TiCoAl$_4$ (010) (Amm2), film 9.8 angstroms in thickness | r²SCAN | D(E) averaged from about 0.2 eV below to about 0.2 eV above E$_F$ 0.629 states/eV per atom
ScHfRuCo (F-43m), (110) surface, 8.9 Å film | HISS+SOC | D(E) averaged from about 0.2 eV below to about 0.2 eV above E$_F$ 0.393 states/eV per atom
SrLaCu$_2$Sb$_2$ (11$\bar{2}$0) (P$\bar{3}$m1), film 4.4 angstroms in thickness | HSE | D(E) averaged from about 0.2 eV below to about 0.2 eV above E$_F$ 0.488 states/eV per atom
Y$_3$Ni$_2$Si$_2$ (100) (Immm), film 6.0 angstroms in thickness | r²SCAN+rVV10 | D(E) averaged from about 0.2 eV below to about 0.2 eV above E$_F$ 0.782 states/eV per atom
Ca$_6$Mg$_2$O (111) (Fm$\bar{3}$m), film 5.8 angstroms in thickness | HSE (remark: doubtful) | D(E) averaged from about 0.2 eV below to about 0.2 eV above E$_F$ 0.752 states/eV per atom
NpS$_2$ (001) (P4/nmm), film 7.5 angstroms in thickness | PBEsol+SOC | D(E) averaged from about 0.2 eV below to about 0.2 eV above E$_F$ 1.959 states/eV per atom | maximum spin magnetic moment on a single atom 3.174 Bohr magnetons | maximum absolute site-resolved orbital moment m$_{orb}$ 2.568 Bohr magnetons
HfNbNiSi2 (C2/m) | GGA-PBEsol | D(E) averaged from about 0.2 eV below to about 0.2 eV above E$_F$ 0.518 states/eV per atom | VRH shear modulus G 104.5 GPa | modulus of elasticity (Hill average) 265.9 GPa | ν$_H$ 0.272 | speed of sound (longitudinal, polycrystalline) 6.165 km/s | polycrystalline shear wave velocity 3.451 km/s
NiSnSb$_2$ (P3m1) | HSE | D(E) averaged from about 0.2 eV below to about 0.2 eV above E$_F$ 0.372 states/eV per atom | ⟨v$_F$⟩ 8.045 10⁵ m/s
Yb$_3$Co (100) (Pnma), film 14.3 angstroms in thickness | r²SCAN (remark: doubtful) | D(E) averaged from about 0.2 eV below to about 0.2 eV above E$_F$ 7.314 states/eV per atom
Ir$_3$Rh, thin (111)-oriented layer, ~9 Å thick, outermost Rh replaced by Co | r²SCAN | D(E) averaged from about 0.2 eV below to about 0.2 eV above E$_F$ 1.110 states/eV per atom | spin polarization around the Fermi energy 8.88 % | maximum spin magnetic moment on a single atom 2.080 Bohr magnetons
ordered Ba$_{0.5}$Sr$_{0.5}$CuSi, thin (11$\bar{2}$0)-oriented layer, ~8 Å thick, outermost Ba replaced by La | GGA-PBEsol | D(E) averaged from about 0.2 eV below to about 0.2 eV above E$_F$ 0.778 states/eV per atom
BaAu$_3$Si (11$\bar{2}$0) (R3m), film 16.9 angstroms in thickness | HSE (remark: doubtful: the cells may differ in a second way, such as a distortion that only some of them made, so their differences needn't come from the stated change) | D(E) averaged from about 0.2 eV below to about 0.2 eV above E$_F$ 0.301 states/eV per atom
Hf2TaC2N (P3m1), (11-20) surface, 6.4 Å film | GGA-PBEsol | D(E) averaged from about 0.2 eV below to about 0.2 eV above E$_F$ 0.430 states/eV per atom
CaCoNiSi$_2$ (100) (I$\bar{4}$m2), film 5.8 angstroms in thickness | r²SCAN+rVV10 | D(E) averaged from about 0.2 eV below to about 0.2 eV above E$_F$ 0.567 states/eV per atom
Zr$_3$Co$_2$PdAl$_3$ (10$\bar{1}$0) (P$\bar{6}$2m), film 18.0 angstroms in thickness | r²SCAN+rVV10 | D(E) averaged from about 0.2 eV below to about 0.2 eV above E$_F$ 0.675 states/eV per atom
ordered Zr$_{0.5}$Ti$_{0.5}$SeTe (Pm), isolated sheet, 2-layer slab | rVV10 | D(E) averaged from about 0.2 eV below to about 0.2 eV above E$_F$ 0.314 states/eV per atom
BaMgPdAl (11$\bar{2}$0) (R3m), film 6.7 angstroms in thickness | mBEEF | D(E) averaged from about 0.2 eV below to about 0.2 eV above E$_F$ 0.815 states/eV per atom
UNCl (P4/nmm) | PBEsol+SOC (remark: doubtful) | D(E) averaged from about 0.2 eV below to about 0.2 eV above E$_F$ 1.531 states/eV per atom
BaCuSi (P213), (001) surface, 9.8 Å film | HSE | D(E) averaged from about 0.2 eV below to about 0.2 eV above E$_F$ 0.466 states/eV per atom
BaAuAgGe$_2$ (100) (I$\bar{4}$m2), film 9.1 angstroms in thickness | r²SCAN | D(E) averaged from about 0.2 eV below to about 0.2 eV above E$_F$ 0.416 states/eV per atom
Rh$_2$CoSb (I4/mmm) | SCAN+rVV10 | D(E) averaged from about 0.2 eV below to about 0.2 eV above E$_F$ 0.306 states/eV per atom | ⟨v$_F$⟩ 6.486 10⁵ m/s | spin polarization around the Fermi energy 5.11 % | maximum spin magnetic moment on a single atom 2.001 Bohr magnetons [expt.: ordered moment = 1.95 μB (single crystal, for Co, 25 K, XMCD sum rules)]
TiNiSi-type TiPtGe (010), film 5.8 angstroms in thickness | r²SCAN | D(E) averaged from about 0.2 eV below to about 0.2 eV above E$_F$ 0.848 states/eV per atom
BaRhGe$_3$ (100) (I4mm), film 11.3 angstroms in thickness | r²SCAN+D3(BJ)-ATM | D(E) averaged from about 0.2 eV below to about 0.2 eV above E$_F$ 0.463 states/eV per atom
Hf6ZnSn2, (10-10) film, about 13 Å thick (on the ordered crystal's own axes), with Pb for the outermost Sn | HSEsol (remark: doubtful: the average over energy may be far from the value at the Fermi level itself, and can even change the other way) | D(E) averaged from about 0.2 eV below to about 0.2 eV above E$_F$ 0.687 states/eV per atom